Computed values

compound; symmetry; case; method; remark; result; experimental value
GeO4Si; P6_3mc, no. 186; -; SevenNet-0+D3(BJ) (machine-learned potential); -; volume 19.0 Å³/atom; -
FeMnNiPt; Pmmm, no. 47; -; DFT-PBE; -; "lattice constant a 3.658 Å; lattice constant b 3.778 Å; lattice constant c 3.791 Å; density 11.55 g/cm³; mean distance to the nearest neighbour 2.630 Å; shortest distance from Ni to its first shell of neighbours 2.630 Å"; -
CaLi4N2; I4_1/amd, no. 141; -1.2% (001) biaxial strain; DFT-PBEsol; -; calculated band gap 1.40 eV; -
Ga2SSe; -; free-standing 2D crystal; DFT-PBEsol; without LO-TO splitting; top optical phonon 346 cm-1; -
BaO6SrZr2; P4/mmm, no. 123; -; DFT (LDA); -; volume 14.1 Å³/atom; -
tetragonal O3PbTi; -; -; hybrid DFT (HSE06); -; calculated band gap 2.98 eV; -
Ti2NbVN4; R3m; -; GFN1-xTB (tight binding); -; volume 8.3 Å³/atom; -
alpha-quartz GeO2; P3_221, no. 154; -; DFT-PBE; -; volume 14.3 Å³/atom; volume 13.53 Å³/atom (diffraction)